Compound	Symmetry	Case	Theory	Remark	Result	lab value
ScZr₂Cu₃Al₃	Amm2	-	HSE	-	volume 16.7 Å3/atom	-
Pd₂TeSeO₆	Cm	[010] axis strained by +2%, remaining dimensions unchanged	mBEEF	-	theoretical Eg (direct) 1.508 eV	-
PdSeBr	C2/m	-	r2SCAN+rVV10	-	electron band mass 0.48 m_e	-
La₂Ni₄ZnGa₃	P-4m2	+2.4% uniaxial strain parallel to [110]	r²SCAN	-	average strain perpendicular to the loading direction -1.169 %	-
Hg₂SeTe	P-4m2	P-4m2 ordering, 33% unlike pairs	r²SCAN	-	theoretical E_gap 0.00 eV	-
La₃GdIn₄	P4/mmm	-	PET-OMat-S (machine-learned potential)	-	polycrystalline shear modulus in the Voigt-Reuss-Hill approximation 15.00 GPa; Hill-averaged Young's modulus 40.75 GPa; elastic stiffness c11 51.48 GPa; elastic stiffness c12 45.18 GPa; elastic stiffness c13 46.05 GPa; elastic stiffness c33 53.15 GPa	-
NaIn₃As₂S₂	P-4m2	-	BEEF-vdW	-	formation energy per atom -0.56 eV/atom	-
C₈H₆O₂	P2₁/c	-	r2SCAN+D3(BJ)	doubtful: the cell may not be fully relaxed	ρ 1.402 g/cm^3; lattice parameter a 7.438 Å; lattice parameter b 5.232 Å; c-axis lattice parameter 8.987 Å	-
Co₂PdCu₂	C2/m	-	r²SCAN	-	magnetic moment per atom 0.76 μB per atom	-
GdCuO3	R-3c	-	GGA-PBEsol	-	N(E) within ~0.2 eV of EF 0.248 states/eV per atom; spin polarization around the Fermi energy -1.95 %; largest single-site spin moment (m_max) 6.790 Bohr magnetons	-
MgCu2-type PuAl₂	-	-	DFT-LDA	not the ground state	minimum optical phonon frequency ω_min at the Γ point (imaginary modes negative) 53.81 cm-1	-
YNiSb	F-43m	-	r²SCAN	-	electron band mass 0.75 m_e	-
TaNb2As3	Immm	at 3 GPa	PET-OMat-S (machine-learned potential)	-	volume 18.2 Å3/atom	-
Ba₂CoPtN	P4/mmm	-	HSEsol	not the ground state; doubtful	minimum optical phonon frequency ω_min at the Γ point (imaginary modes negative) 48.55 cm-1	-
AgAlS₂	P3m1	shear strain of +3% between the [1-100] and [0001] directions	DD-RSH-CAM	-	theoretical Eg (direct) 3.043 eV	unstrained AgAlS2 (I-42d): band gap = 3.13 eV (single crystal, room-temperature gap)
PbCd₆S₇	R3m	-	PET-OMat-S (machine-learned potential)	-	formation energy per atom -0.60 eV/atom	-